ordered Mg$_{0.5}$Hg$_{0.5}$S (No. 160), under 4 GPa pressure
functional: r2SCAN meta-GGA
remark: without LO-TO splitting
top optical phonon: 368 cm-1

Pb$_{6}$CdTe$_{7}$ (No. 139)
functional: GFN1-xTB (tight binding)
remark: without LO-TO splitting
top optical phonon: 150 cm-1

Rb$_{2}$AsAgCl$_{6}$ (No. 225), constrained to the Rb$_{2}$ScAgCl$_{6}$ lattice
functional: HSE06 hybrid DFT
remark: without LO-TO splitting
top optical phonon: 275 cm-1

wurtzite InAs (P63mc), +1.6% uniaxial strain along [0001]
functional: r2SCAN meta-GGA
remark: without LO-TO splitting
top optical phonon: 210 cm-1
observed: InAs (P63mc): highest zone-centre phonon 217.2 cm⁻¹ (nanostructure, 78 K, Raman scattering)

HfS$_{3}$ (No. 11), +4.5% strain applied along the [010] axis
functional: rVV10
remark: without LO-TO splitting
top optical phonon: 493 cm-1
observed: unstrained HfS3 (ZrSe3 type, P21/m): highest zone-centre phonon 525 cm⁻¹ (Bu mode, S-S pair stretch, infrared transmission)

tetragonal Fe$_{2}$B, under 8 GPa pressure
functional: HSE06 hybrid DFT
remark: without LO-TO splitting
top optical phonon: 592 cm-1

TaVMoCu (F-43m)
functional: PET-OMat-S (machine-learned potential)
remark: without LO-TO splitting
top optical phonon: 216 cm-1

Na$_{2}$PtI$_{6}$ (No. 148), +3% strain applied along the [11$\bar{2}$0] axis
functional: HSE06+D3(BJ)
remark: without LO-TO splitting
top optical phonon: 190 cm-1

ordered PtSi$_{0.5}$Ge$_{1.5}$ (No. 156), constrained to the Sn$_{2}$SiGe$_{3}$ lattice
functional: DFT (PBEsol)
remark: doubtful: a control may not isolate what it is meant to, or may not be quite as described; without LO-TO splitting
top optical phonon: 349 cm-1

ordered In$_{0.25}$Ga$_{0.75}$As (No. 25), (010)-plane biaxial strain: -0.5%
functional: PET-OMAD-S (machine-learned potential)
remark: without LO-TO splitting
top optical phonon: 257 cm-1

NbMo$_{3}$C$_{2}$N$_{2}$ (No. 164)
functional: MACE-MPA-0 (machine-learned potential)
remark: without LO-TO splitting
top optical phonon: 554 cm-1

Pt$_{4}$BP (No. 123)
functional: SevenNet-l3i5 (machine-learned potential)
remark: without LO-TO splitting
top optical phonon: 321 cm-1

RbAuSeS$_{2}$ (No. 15)
functional: r2SCAN meta-GGA
remark: without LO-TO splitting
top optical phonon: 362 cm-1

Ti$_{3}$S$_{2}$Se$_{4}$ (No. 156), constrained to the Zr$_{3}$S$_{2}$Se$_{4}$ lattice
functional: rVV10
remark: without LO-TO splitting
top optical phonon: 277 cm-1

Ta$_{6}$Cr$_{2}$MoCo$_{3}$ (No. 71)
functional: r2SCAN meta-GGA
remark: without LO-TO splitting
top optical phonon: 279 cm-1

HfZrTiN3 (P63mc)
functional: PET-OMat-S (machine-learned potential)
remark: without LO-TO splitting
top optical phonon: 649 cm-1

Na4AgI5 (Immm)
functional: r2SCAN meta-GGA
remark: without LO-TO splitting
top optical phonon: 164 cm-1

TiAuB (No. 63), constrained to the TiCuB lattice
functional: PET-OMAD-S (machine-learned potential)
remark: without LO-TO splitting
top optical phonon: 961 cm-1

Co$_{2}$Si (No. 225), (001)-plane biaxial strain: -2%
functional: PET-OMat-S (machine-learned potential)
remark: without LO-TO splitting
top optical phonon: 437 cm-1

ordered Hg$_{0.5}$Zn$_{0.5}$S$_{0.5}$Se$_{0.5}$ (No. 160), (0001) in-plane biaxial strain of -1.5%, no out-of-plane cell relaxation
functional: DFT (PBEsol)
remark: without LO-TO splitting
top optical phonon: 305 cm-1

Nb$_{3}$Mo$_{3}$PtAl (No. 146)
functional: MACE-MPA-0 (machine-learned potential)
remark: without LO-TO splitting
top optical phonon: 268 cm-1

ordered Sr$_{0.5}$Ca$_{0.5}$IBr (No. 2)
functional: r2SCAN meta-GGA
remark: without LO-TO splitting
top optical phonon: 177 cm-1

MgCd2Zn4O7 (Cm), -0.5% biaxial strain in the (001) plane
functional: HSE06 hybrid DFT
remark: without LO-TO splitting
top optical phonon: 563 cm-1

Ti$_{2}$Sn$_{3}$S$_{10}$ (No. 164)
functional: HSE06+D3(BJ)
remark: without LO-TO splitting
top optical phonon: 398 cm-1

Ba$_{4}$O$_{3}$ (No. 215)
functional: HSE06 hybrid DFT
remark: without LO-TO splitting
top optical phonon: 325 cm-1

tetragonal SrCuO$_{2}$, (001) in-plane biaxial strain of +1.6%, no out-of-plane cell relaxation
functional: DFT (PBEsol)
remark: without LO-TO splitting
top optical phonon: 461 cm-1
observed: unstrained SrCuO2 (Cmcm): highest zone-centre phonon 580 cm⁻¹ (single crystal, polarized far-infrared reflectivity fit)

ScInS2 (R-3m)
functional: DFT (PBEsol)
remark: without LO-TO splitting
top optical phonon: 316 cm-1

Sn$_{4}$CO (No. 10)
functional: r2SCAN meta-GGA
remark: without LO-TO splitting
top optical phonon: 436 cm-1

Sc$_{2}$HfIr$_{2}$ (No. 164), +1.5% strain applied along the [11$\bar{2}$0] axis
functional: HSE06 hybrid DFT
remark: without LO-TO splitting
top optical phonon: 262 cm-1

WSi$_{2}$C$_{3}$ (No. 44), uniaxial ε_[001] = +1.5%, ε$_{⊥}$ = 0
functional: PET-OMat-S (machine-learned potential)
remark: without LO-TO splitting
top optical phonon: 720 cm-1

BaZn$_{2}$GeAl (No. 107)
functional: HSE06 hybrid DFT
remark: without LO-TO splitting
top optical phonon: 282 cm-1

CaNi$_{2}$AgZn$_{2}$ (No. 164)
functional: DFT (PBEsol)
remark: without LO-TO splitting
top optical phonon: 231 cm-1